Simulation summary

When Rb2CrO3 (space group C2/c) is calculated with DFT-HSE06, the computed E_g (direct) is 3.52 eV and the ρ is 4.38 g/cc.
We ran DFT-HSE06 on Mg2OsH6 (space group Fm-3m) and found that its computed E_g (direct) is 4.66 eV.
When vacancy-ordered double perovskite rubidium hexabromotellurate is calculated with r2SCAN+rVV10, the computed E_g (direct) is 2.34 eV.
We ran DFT-HSE06 on iridium hexafluoride (space group R-3) and found that its computed E_g (direct) is 3.18 eV and its ρ is 3.73 g/cc. Measurements on IrF6 (phase not stated) find a density of 4.8 g/cm³.
When NaTh2O3F3 (space group P3) is calculated with DFT-HSE06, the computed E_g (direct) is 6.04 eV.
When Cs3FeO(AsO4) (space group Ima2) is calculated with r2SCAN+U, the computed E_g (direct) is 0.88 eV.
When CsNa2CuO2 (space group I4/mmm) is calculated with DFT-HSE06, the computed E_g (direct) is 3.84 eV.
We ran DFT-HSE06 on NaLiPb2F6 (space group P3) and found that its computed E_g (direct) is 6.12 eV.
When MgAl6P6Te (space group P63) is calculated with DFT-r2SCAN, the computed E_g (direct) is 2.48 eV.
We ran DFT-r2SCAN on K2CoPd2S4 (space group Fmmm) and found that its computed E_g (direct) is 0.85 eV.
When BaSrTc2O6 (space group P4/mmm) is calculated with DFT-HSE06, the computed E_g (direct) is 2.87 eV and the E_hull (compound itself excluded from the hull) is 8 meV/atom.
We ran DFT-HSE06 on YScSnI2 (space group P2/m) and found that its computed E_g (direct) is 0.24 eV.
When Sr2Co2O5 (space group Cmmm) is calculated with DFT-HSE06, the computed E_g (direct) is 2.84 eV and the ρ is 5.47 g/cc.
When RbTl4Br2Cl3 (space group Immm) is calculated with HSEsol, the computed E_g (direct) is 3.17 eV, the ρ is 5.69 g/cc and the E_hull (compound itself excluded from the hull) is 2 meV/atom.
We ran DFT-HSE06 on B4CS4 (space group I-4) and found that its computed E_g (direct) is 3.50 eV.
When SrCu2O2 (space group I41/amd) is calculated with DFT-HSE06, the computed E_g (direct) is 3.19 eV. Experimentally, SrCu2O2 (I41/amd) has a band gap of 3.3 eV.
When manganese(II) tungstate (space group P63mc) is calculated with DFT-PBE, the computed E_g (direct) is 2.41 eV.
When PbMgGe2O6 (space group C2/c) is calculated with DFT-HSE06, the computed E_g (direct) is 4.63 eV.
When Li2SrRu2O7 (space group I4/mmm) is calculated with DFT-r2SCAN, the computed E_g (direct) is 0.68 eV.
We ran HSEsol on Mg3TeSe2 (space group R3m) and found that its computed E_g (direct) is 2.48 eV.
When tetragonal CsHF2 (space group I4/mcm) is calculated with DFT-PBE, the computed E_g (direct) is 6.51 eV.
When CsRuBr6 (space group R-3m) is calculated with r2SCAN+rVV10, the computed E_g (direct) is 0.28 eV.
We ran DFT-HSE06 on PdPtI4 (space group C2/c) and found that its computed E_g (direct) is 1.73 eV.
When CN (space group Pnnm) is calculated with DFT-HSE06, the computed E_g (direct) is 6.07 eV.
We ran DFT-HSE06 on Na2PtH4 (space group P4/mmm) and found that its computed E_g (direct) is 0.95 eV, its ρ is 4.52 g/cc and its E_hull (compound itself excluded from the hull) is 5 meV/atom.
We ran DFT-HSE06 on LiTaS3 (space group Cmcm) and found that its computed E_g (direct) is 0.73 eV.
When NaGaBr2Cl2 (space group Fmm2) is calculated with DFT-HSE06, the computed E_g (direct) is 5.27 eV.
We ran DFT-HSE06 on K2TeBr4 (space group P4/mmm) and found that its computed E_g (direct) is 1.88 eV.
When RbSnF3 (space group R3m) is calculated with DFT-HSE06, the computed E_g (direct) is 4.65 eV.
When CsMnSbO4 (space group P4/nmm) is calculated with r2SCAN+U, the computed E_g (direct) is 1.90 eV.
When LaAuO2 (space group R-3m) is calculated with DFT-HSE06, the computed E_g (direct) is 3.82 eV.
We ran DFT-HSE06 on CoFe3O6 (space group R3) and found that its computed E_g (direct) is 3.09 eV, its ρ is 5.56 g/cc and its E_hull (compound itself excluded from the hull) is 56 meV/atom.